DFT results

DFT (r2SCAN) run on CuS [F4̄3m] finished: volume = 17.2 Å³ per atom [measured: CuS (P63/mmc): volume 17.01 Å³/atom (diffraction)]